Simulation summary

C7H5F2NO in No. 4, pressurized to 2 GPa by rVV10 => mean atomic volume 8.9 Å^3/atom [lab value: C7H5F2NO (P21) at ambient pressure: volume = 10.34 Å³/atom (123 K, diffraction)]
As4N6O in No. 58 by HSE06 => calculated electronic band gap 3.99 eV
intermetallic Fe3Co2Pd in No. 164 by PBEsol => calculated electronic band gap 0.00 eV
lanthanum molybdenum oxide (LaMoO4) in No. 141 by HSE06 => maximum local spin moment 0.437 μ_B